First-principles data

L12 Ni3Fe (Pm-3m, #221) | PW91 | net moment 1.18 μB per atom [observed: saturation moment per atom 1.2 μB (Cu3Au type, 0 K, ordered state)]
K2NiCrF7 (Imma, #74) | DFT-r2SCAN | largest spin moment on one atom 2.900 μB
18H-silicon carbide, -2% (11-20) biaxial strain | PET-MAD-S 1.6 (machine-learned potential) | volume 10.0 Å³ per atom [observed: unstrained SiC (R3m): volume 10.33 Å³/atom (diffraction)]
titanium monosilicide (Cmmm, #65), +4.5% (010) biaxial strain, out-of-plane dimension fixed | DFT-PBEsol | lowest optical phonon at the zone centre (negative if imaginary) 127.4 cm⁻¹
RuNiGe4 (R-3m, #166), +1% (10-10) biaxial strain | DFT-PBEsol | density of states within about 0.2 eV of the Fermi level 0.484 states/eV per atom | energy relative to the unstrained cell 1.241 meV/atom | mean in-plane stress, positive in tension 1.389 GPa
AgFeMn2O6 (R3, #146) | DFT-PBEsol | energy of formation -1.33 eV per atom
AlCdInO4 (R3m, #160) | DFT-PBEsol | mean electron mass 0.22 electron masses
Hf3Ti2NbN6 (Amm2, #38) | DFT (LDA) | density of states within about 0.4 eV of the Fermi level 0.351 states/eV per atom
Mn6FeNi7 (P4/mmm), -1.5% biaxial strain in the (001) plane | DFT-PBE | strain normal to the (001) plane 3.167 %
BaSnHf2O6 (P4/mmm, #123) | HSE06@PBE | computed smallest direct gap 4.076 eV
Ba2TiTaO6 (P4/mmm, #123), +1% (100) biaxial strain | PET-OMat-S (machine-learned potential) | energy relative to the unstrained cell 2.525 meV/atom | mean in-plane stress, positive in tension 2.917 GPa
RbCuScN2 (P-4m2, #115), +3% [100] uniaxial strain | SevenNet-l3i5 (machine-learned potential) | energy relative to the unstrained cell 3.899 meV/atom | uniaxial stress, positive in tension 2.169 GPa
SnSi5 (P3m1, #156) | DFT-r2SCAN | energy of formation 0.11 eV per atom
ordered In0.25Ga0.5Al0.25Sb (R3m, #160), -3% (0001) biaxial strain | DFT-r2SCAN | energy relative to the unstrained cell 20.77 meV/atom | mean in-plane stress, positive in tension -3.771 GPa
HfCoNiSi2 (I-4m2, #119), +1% [110] uniaxial strain | DFT-PBEsol | volume 13.2 Å³ per atom
Li4Fe3NiO8 (R-3m, #166) | WC (remark: doubtful) | density of states within about 0.4 eV of the Fermi level 0.628 states/eV per atom | spin polarisation near the Fermi level -63.67 %
diamond-cubic germanium | DFT-PBEsol | volume 22.8 Å³ per atom [observed: volume 22.64 Å³/atom (298 K, diffraction)]
ScCuCr3O8 (P6_3mc, #186) | DFT-r2SCAN | net moment 0.46 μB per atom
HfSnO4 (Pmma, #51) | DFT-r2SCAN | mean electron mass 0.76 electron masses
In3Al2GaSe4Te2, freestanding sheet, uniaxially strained by +0.75% along a shortest lattice vector | PBE+D4 | mean electron mass 0.21 electron masses
MnNiS2 (P4/mmm, #123) | DFT (LDA) | volume 13.1 Å³ per atom
PbTi2SnO6 (P4mm, #99) | DFT-r2SCAN (remark: doubtful) | mean electron mass 1.04 electron masses
Ga5InAs6 (P3m1, #156) | PET-OMat-S (machine-learned potential) | lowest optical phonon at the zone centre (negative if imaginary) 32.80 cm⁻¹
hexagonal NaW3O9 (P6/mmm, #191) | DFT-PBE | energy of formation -2.16 eV per atom